Simulation summary

monoclinic sodium hexafluoroaluminate (Na<sub>3</sub>AlF<sub>6</sub>) [P2<sub>1</sub>/c, monoclinic]; r2SCAN (remark: without LO-TO splitting); highest zone-center phonon frequency: 627 cm⁻¹ [experiment: highest zone-centre phonon = 608 cm⁻¹ (powder, 295 K, ATR infrared)]
triclinic IBrCl<sub>2</sub> [P-1, triclinic]; rev-vdW-DF2; net magnetic moment: 0.0 μB per atom